## Hf4S7Se (P3m1), -2.25% biaxial strain in the (0001) plane, other dimensions held
revPBE results
calculated Eg (direct): 0.742 eV

## Ge2ZrTiO8 (P-42m)
HSEsol results
calculated energy band gap: 2.90 eV

## LiPbAlBi2 (Pmmm), (001) biaxial strain, ε = +1.2%
DFT (LDA) results
a-axis lattice constant: 3.473 angstrom
cell parameter along the b axis: 4.730 angstrom
unit-cell edge length c: 9.183 angstrom
calculated density: 7.254 g/cm³
average nearest-neighbor distance: 2.880 angstrom
shortest center-to-vertex distance in the Pb coordination polyhedron: 2.934 angstrom

## VCuBr2F (P2/m), external pressure of 10 GPa
HSE03 results
maximum site-projected spin moment: 2.641 μ_B

## zinc-blende ZnS (F-43m), +1% biaxial strain in the (111) plane
PBE0@PBE results
calculated Eg (direct): 3.933 eV
experimental value: ZnS (sphalerite, F-43m): band gap = 3.8 eV (p-type)

## Sn2CO2, 2D sheet, +6% in-plane biaxial strain
DFT-PBEsol results
minimum optical phonon frequency ω_min at the Γ point (imaginary modes negative): 114.8 cm-1

## Zr5CuSn3 (P63/mcm)
DFT-r2SCAN results
a-axis lattice constant: 8.647 angstrom
unit-cell edge length c: 5.879 angstrom
calculated density: 7.640 g/cm³
average nearest-neighbor distance: 2.837 angstrom
shortest center-to-vertex distance in the Zr coordination polyhedron: 2.697 angstrom
longest Zr bond length in the first coordination shell: 3.132 angstrom
experimental value: a = 8.6, c = 5.868 Å (X-ray diffraction)

## In2Ga3As5 (R3m), (0001) biaxial strain, ε = +2%
PET-OMat-S (machine-learned potential) results
atomic volume: 27.0 Å³/atom

## In4Ga3AlN8 (P3m1)
MACE-MPA-0 (machine-learned potential) results
elastic stiffness coefficient c44: 52.16 GPa
Hill-averaged Poisson ratio: 0.290
HV (empirical estimate): 9.299 GPa
speed of sound (longitudinal, polycrystalline): 5.843 km s⁻¹
transverse wave speed cT in a polycrystalline solid: 3.180 km s⁻¹
Debye temperature from elastic constants: 440.7 K

## Ru3NiPt2Al6 (Cmmm)
DFT-PBEsol results
DOS within ~0.4 eV of EF: 0.296 states/eV per atom

## 2H-SiC (P63mc), started as wurtzite
SevenNet-l3i5+D3(BJ) (machine-learned potential) results
energy relative to the P63mc (form 1) phase: 0.62 meV/atom

## InGaAlP3 (Cm), under biaxial strain of +1.5% in the (100) plane, other dimensions fixed
HSE06@PBE results
calculated Eg (direct): 2.036 eV

## TiSn2S6 (P-3m1), (0001) biaxial strain, ε = +0.8%
vdW-DF results
calculated Eg (direct): 0.507 eV

## CdHgAsBr (R3m), -3.6% strain along the [0001] axis, no transverse cell relaxation
DFT-PBEsol results
average nearest-neighbor distance: 2.613 angstrom
shortest center-to-vertex distance in the Cd coordination polyhedron: 2.581 angstrom
longest Cd bond length in the first coordination shell: 2.581 angstrom

## MoSSe, sheet, +2% biaxial strain in its plane
PBE0@PBE results
calculated Eg (direct): 2.600 eV

## Rb2AgYCl6 (Fm-3m), keeping the Rb2AgSbCl6 lattice
DFT-r2SCAN results
electron effective mass m*: 0.40 mₑ

## YFe4Co3O12 (Im-3)
DFT-r2SCAN results
maximum site-projected spin moment: 4.060 μ_B

## VNbCSi (R3m)
DFT-PBEsol results
calculated energy band gap: 0.00 eV

## BiGaSe2Te, 2D sheet, keeping the BiSbSe2Te lattice
DFT (LDA) results
remark: doubtful
conduction band minimum below the vacuum level: 5.79 eV

## MgZnO2 (P4/mmm), +1.5% uniaxial strain along [110]
HSE06@PBE results
calculated energy band gap: 3.40 eV
experimental value: Mg0.5Zn0.5O (alloy): band gap = 4.5 eV (film)

## 1T-TaSe2, (0001) biaxial strain, ε = -2%
PBE+D3(BJ) results
DOS within ~0.2 eV of EF: 0.452 states/eV per atom
⟨vF⟩: 6.297 10⁵ m/s
strain energy: 9.022 meV/atom
average in-plane stress (tensile positive): -3.578 GPa

## Pd3AuCu4 (Pmm2)
DFT-PBEsol results
a-axis lattice constant: 3.810 angstrom
cell parameter along the b axis: 5.316 angstrom
unit-cell edge length c: 5.273 angstrom
calculated density: 11.98 g/cm³
average nearest-neighbor distance: 2.582 angstrom
shortest center-to-vertex distance in the Cu coordination polyhedron: 2.557 angstrom

## Mg4SSe3 (Pm)
DFT-PBEsol results
calculated energy band gap: 2.67 eV

## TiMo7 (C2/m)
revPBE results
DOS within ~0.2 eV of EF: 0.507 states/eV per atom

## BaTeF6 (Fdd2), uniaxial strain ε = +2% along [010]
HSE06@PBE results
calculated energy band gap: 7.18 eV

## NaAgO2 (C2/m)
vdW-DF-C09 results
remark: without LO-TO splitting
maximum zone-center phonon frequency (no LO-TO splitting): 558 cm-1

## rock-salt ZrN, (001) biaxial strain, ε = +1.5%
PET-MAD-S 1.6 (machine-learned potential) results
atomic volume: 12.5 Å³/atom
experimental value: unstrained ZrN (Fm-3m): volume = 11.99 Å³/atom (diffraction)

## NaLaTi2O6 (Fm-3m), external pressure of 6 GPa
revTPSS results
calculated Eg (direct): 1.952 eV

## CuAlO2 (P3m1)
MACE-MPA-0 (machine-learned potential) results
atomic volume: 11.7 Å³/atom
experimental value: CuAlO2 (R-3m): volume = 10.04 Å³/atom (diffraction)

## TiSe2, 2D sheet, keeping the TiS2 lattice
DFT-PBEsol results
DOS within ~0.2 eV of EF: 0.348 states/eV per atom

## SiSn (P3m1)
DFT-PBEsol results
remark: doubtful: the gap is so narrow that the bands may be inverted
hole conductivity effective mass (directional harmonic mean): 0.104 mₑ

## cubic KCdF3, external pressure of 6 GPa
DFT-PBEsol results
atomic volume: 15.5 Å³/atom
experimental value: KCdF3 (Pnma) at ambient pressure: volume = 16.13 Å³/atom (diffraction)